SevenNet-0 (machine-learned potential) predicts that Ta2TiN3 in Amm2 has a G$_{VRH}$ of 149.3 GPa, a Hill-averaged Young's modulus of 387.6 GPa, a Poisson's ratio (Hill) of 0.298, a longitudinal wave speed c$_{L}$ in a polycrystal of 6.652 km s⁻¹, a shear sound speed (polycrystalline) of 3.570 km s⁻¹ and a θ$_{D}$ from elastic constants of 539.1 K.
DFT-r2SCAN predicts that CsRbLi$_{2}$Zn$_{2}$O$_{4}$ in C222, orthorhombic has a static dielectric constant ε$_{0}$ of 13.
DFT-PBEsol gives Ag$_{2}$GeS$_{2}$Te in Cmc2$_{1}$, orthorhombic a bulk modulus of 57 GPa.
r2SCAN+D3(BJ) gives yttrium indium sulfide (YInS$_{3}$) in Cmc2$_{1}$, orthorhombic (on the lattice of ScInS3) a calculated bandgap of 2.2 eV.
HISS gives cadmium mercury sulfide (CdHgS$_{2}$) in I$\bar{4}$2d, tetragonal a calculated bandgap of 1.7 eV.
DFT-HSE06 predicts that B$_{2}$Al$_{2}$N$_{3}$As in Pmm2, orthorhombic has a frequency of the lowest Γ-point optical mode (negative values denote imaginary frequencies) of -172.0 cm-1.
DFT-r2SCAN predicts that 6H-carborundum (+3% biaxial strain in the (11-20) plane) (remark: without LO-TO splitting) has a highest optical phonon frequency at Γ of 889 cm-1. In experiments on unstrained SiC (3C (zinc blende), F-43m), the highest zone-centre phonon is 797.5 cm⁻¹ (292 K, FTIR reflectance).
DFT-HSE06 predicts that La4Au2Zn5Ag in Fmm2 has a volume per atom of 24 Å³/atom.
DFT-HSE06 gives Cu5AgSi in P4/mmm (on the lattice of Pd5AgSi) a N(E) within ~0.2 eV of E$_{F}$ of 0.344 states/eV per atom.
HSEsol gives YPd intermetallic in Cmcm, orthorhombic a frequency of the lowest Γ-point optical mode (negative values denote imaginary frequencies) of 94.29 cm-1.
DFT-r2SCAN predicts that InAl$_{2}$BN$_{4}$ in P$\bar{4}$2m, tetragonal (at 5 GPa) has a frequency of the lowest Γ-point optical mode (negative values denote imaginary frequencies) of 216.2 cm-1, a direction-averaged lattice contribution to the thermal conductivity at room temperature of 52.77 W/m-K, a phonon thermal conductivity perpendicular to the c-axis at room temperature of 55.87 W/m-K, a κ$_{L}$,c(300 K) of 46.56 W/m-K and an isotropic average of the lattice thermal conductivity tensor at room temperature in the absence of isotopic disorder of 53.27 W/m-K.
DFT-PBEsol predicts that Sr$_{2}$Ir$_{3}$Rh intermetallic in R$\bar{3}$m, rhombohedral has a bulk modulus of 156 GPa.